Calculated properties

According to DFT-PBEsol, AgSbTe (#15) (remark: without LO-TO splitting) has a top optical phonon of 174 cm⁻¹. According to DFT-PBEsol, Nb5Cr (#65) has a lowest optical phonon at the zone centre (negative if imaginary) of 125.9 cm⁻¹. According to optB88-vdW, Ta3HfV2C6 (#99) has a density of states within about 0.4 eV of the Fermi level of 0.484 states/eV per atom. According to DFT (r2SCAN), TeO2 (#43) (remark: without LO-TO splitting) has a top optical phonon of 762 cm⁻¹. Experiment gives TeO2 (alpha-TeO2 tetragonal, P41212) a highest zone-centre phonon of 784 cm⁻¹ (single crystal, polarized Raman). According to hybrid DFT (HSE06), ZrMoZn4 (#216) (-0.5% biaxial strain in the (111) plane) has a lowest optical phonon at the zone centre (negative if imaginary) of 95.35 cm⁻¹. According to DFT (LDA), LiNbOsSi (#216) has a shear modulus (Hill average) of 102.1 GPa, a Young's modulus (Hill average) of 264.6 GPa, an elastic constant C11 of 299.4 GPa, an elastic constant C12 of 173.6 GPa, an elastic constant C44 of 141.3 GPa and a Poisson's ratio (Hill average) of 0.295. According to DFT (r2SCAN), Zn7S4Se3 (R3m) has a lattice constant a of 3.891 Å, a lattice constant c of 66.96 Å, a density of 4.669 g/cm³ and a mean distance to the nearest neighbour of 2.363 Å. According to MACE-MPA-0+D3(BJ) (machine-learned potential), LiNbO3-type ZnGeO3 (R3c) has an energy of formation of -1.71 eV per atom. According to BEEF-vdW, Sc2ZnAl (Pmma) has an energy of formation of -0.42 eV per atom. According to PET-MAD-S 1.6 (machine-learned potential), Ga2AlPBi2 (#119) has a bulk modulus of 51 GPa. At the DFT-PBEsol level, Mg2PtAuGa (#15) shows a bulk modulus of 100 GPa. At the DFT (r2SCAN) level, La4AuGa (P4/mmm) shows an energy of formation of -0.46 eV per atom.